Task: estimate the PBE result for cubic gallium(III) arsenide.
Answer: lattice parameter a 5.768 angstrom, density 5.006 g/cm^3, mean NN distance 2.498 angstrom and minimum nearest-neighbour distance 2.498 angstrom
When it is measured, a = 5.653 Å (cubic zinc blende, XRD peak at bulk reference position) and the density is 5.32 g/cm³ (cubic, 298 K).

Task: estimate the HSE06@PBE result for the (0001) surface of α-quartz GeO2 (space group P3221) (7.6 Å film).
Answer: EA 5.08 eV